{"formula": "CsLi3Gd2Te5", "sg": "Cmcm", "xc": "PBE+U", "a [Å]": 4.550, "b lattice parameter [Å]": 16.55, "lattice constant c [Å]": 18.92}
{"formula": "CsPbI₂Br", "sg": "P4/mmm, no. 123", "case": "at 4 gigapascals", "xc": "MS2", "calculated VBM–CBM gap [eV]": 0.61}
{"formula": "WMoS2Se2", "sg": "P-6m2", "case": "-3% biaxial strain in the (0001) plane", "xc": "PET-OMat-S+D3(BJ) (machine-learned potential)", "frequency of the lowest Γ-point optical mode (negative values denote imaginary frequencies) [1/cm]": 27.00}
{"formula": "Sc₅Al₃N₈", "sg": "P3m1, no. 156", "xc": "PBE0", "calculated lowest direct bandgap [eV]": 3.883}
{"formula": "Zr3Nb2C5", "sg": "I4/mmm", "case": "at 20 GPa", "xc": "GGA-PBE", "near-Fermi-level density of states (DOS, window half-width ≈ 0.2 eV) [states/eV per atom]": 0.285}
{"formula": "Cd₃S₂Te", "sg": "I4̄m2, no. 119", "xc": "PET-OMAD-S (machine-learned potential)", "average volume per atom [Å3/atom]": 27.6}
{"formula": "Au₃La", "sg": "P4/mmm, no. 123", "xc": "GGA-PBE", "Debye temperature from elastic wave velocities [K]": 115.4}
{"formula": "MoPb₂", "sg": "P6₂22, no. 180", "xc": "LDA", "elastic tensor component C44 [GPa]": 49.08, "isotropic Poisson ratio (VRH)": 0.312, "longitudinal wave speed c_L in a polycrystal [km s⁻¹]": 3.636, "polycrystalline transverse sound velocity [km s⁻¹]": 1.901, "Debye temperature from elastic wave velocities [K]": 229.4}
{"formula": "V₃Mn₃C", "sg": "Fd3̄m, no. 227", "xc": "GGA-PBE", "a [Å]": 10.81}
{"formula": "NbTaSi₂", "sg": "Pmm2, no. 25", "case": "at 2.5 gigapascals", "xc": "r2SCAN+SOC", "calculated VBM–CBM gap [eV]": 0.00}
{"formula": "phenacite-type Ge₃N₄", "observed": "Ge3N4 (Fd-3m): highest zone-centre phonon 854 cm⁻¹ (polycrystal, Raman)", "xc": "GGA-PBEsol", "remark": "without LO-TO splitting", "top zone-centre optical mode [1/cm]": 890}
{"formula": "K2NaAlF6", "sg": "Fm-3m", "case": "+2% biaxial strain in the (111) plane", "observed": "unstrained K2NaAlF6 (Fm-3m): volume 13.36 Å³/atom (diffraction)", "xc": "GGA-PBEsol", "average volume per atom [Å3/atom]": 13.7}
{"formula": "Ag2Al2Se3Te", "sg": "C2", "xc": "GGA-PBE", "enthalpy of formation [eV atom⁻¹]": -0.54}
{"formula": "Ni₄PtSi₃", "sg": "R3, no. 146", "xc": "GGA-PBE", "average volume per atom [Å3/atom]": 12.1}
{"formula": "Ba₂BiSbS₆", "sg": "C2/m, no. 12", "case": "under uniaxial strain of +3% in the [100] direction", "xc": "GGA-PBE", "energy relative to the unstrained structure [meV per atom]": 3.268, "applied uniaxial stress (σ > 0 for tension) [GPa]": 1.240}
{"formula": "MgTe", "sg": "F4̄3m, no. 216", "observed": "MgTe (P63mc): volume 32.42 Å³/atom (diffraction)", "xc": "PBE+D3(BJ)", "average volume per atom [Å3/atom]": 32.9}